Computed values

* (001) tetragonal SnF2 surface (P41212), d_slab = 8.5 Å: HSE06@PBE E_vac − E_CBM 1.76 eV
* ZrO2, (001) film, ~8 Å thick, outermost Zr replaced by Hf: HSE06@PBE E_vac − E_CBM 1.50 eV
* BiSbTe3 (Cm), sheet, 1 layer: PBE+D3(BJ) E_vac − E_CBM 4.25 eV
* (110) rocksalt SrSe surface (Fm-3m), d_slab = 11.0 Å: LAK E_vac − E_CBM 2.15 eV [expt.: SrSe (Fm-3m): electron affinity 1.77 eV (temperature dependence of conductivity and thermionic emission)]
* (100) monoclinic Te5Se surface (P2), d_slab = 17.4 Å: PBEsol+D3(BJ) E_vac − E_CBM 4.56 eV
* (001) theta-Al2O3 surface (C2/m), d_slab = 16.3 Å: GGA-PBEsol E_vac − E_CBM 3.71 eV [expt.: Al2O3 (phase not stated): electron affinity 1.35 eV]
* (010) monoclinic Ge2SiC3 surface (Cm), d_slab = 9.6 Å: GGA-PBE E_vac − E_CBM 4.45 eV
* Sn2SSe3 (Cm), sheet, 3 layers: HSE06@PBE (remark: doubtful) E_vac − E_CBM 4.97 eV
* orthorhombic GeSe, sheet, 2 layers thick: rev-vdW-DF2 E_vac − E_CBM 3.70 eV [expt.: GeSe (Pnma): electron affinity 4.27 eV (ionisation energy less the band gap)]
* (110) zincblende ZnSe surface, d_slab = 6.0 Å: GGA-PBE E_vac − E_CBM 3.53 eV [expt.: electron affinity 4.12 eV ((110) face, photoemission ionisation energy minus band gap)]
* (11-20) trigonal SnGe2SeTe2 surface (P3m1), d_slab = 4.2 Å: HSE06@PBE E_vac − E_CBM 3.76 eV
* LiBiO3 (R-3c), (11-20) surface, 10.8 Å film: DFT-LDA E_vac − E_CBM 7.48 eV
* (10-10) wurtzite GaP surface, d_slab = 13.4 Å: GGA-PBE E_vac − E_CBM 3.85 eV [expt.: GaP (cubic, F-43m): electron affinity 4 eV]
* (11-20) trigonal In2GaAsSb2 surface (P3m1), d_slab = 4.4 Å: HSE E_vac − E_CBM 3.49 eV
* Bi2Sb2Se3S3, sheet: HSE06@PBE E_vac − E_CBM 5.03 eV
* low cristobalite (SiO2), (100) face, d_slab = 10.2 Å: HSE06@PBE E_vac − E_CBM 4.39 eV [expt.: SiO2 (amorphous): electron affinity 0.9 eV (298 K)]
* (010) orthorhombic TiO2 surface (Pnma), d_slab = 7.5 Å: GGA-PBE E_vac − E_CBM 4.33 eV [expt.: TiO2 (phase not stated): electron affinity 3.9 eV]
* rhombohedral WTe2 (R3m), sheet, 4 layers thick: DFT-LDA (remark: doubtful) E_vac − E_CBM 4.02 eV
* (010) monoclinic GeSi2N4 surface (P21/m), d_slab = 4.5 Å: GGA-PBEsol E_vac − E_CBM 5.24 eV
* LiOH, neutral O vacancy defect in a sheet, periodic cell with 24 atoms: SCAN (remark: doubtful) E_vac − E_CBM 1.23 eV
* (101) PbFCl-type ZrOS surface, d_slab = 9.3 Å: PBE0 E_vac − E_CBM 3.43 eV
* (110) cubic KNaSe surface (F-43m), d_slab = 7.7 Å: HSE06@PBE E_vac − E_CBM 2.01 eV
* zinc-blende InP (F-43m), (110) surface, 8.3 Å film: PW91 E_vac − E_CBM 3.96 eV [expt.: electron affinity 4.38 eV (single crystal, (110) face, photoelectric threshold minus gap)]
* WS2, neutral W-on-S antisite in a sheet, periodic cell with 36 atoms: GGA-PBE (remark: doubtful) E_vac − E_CBM 4.62 eV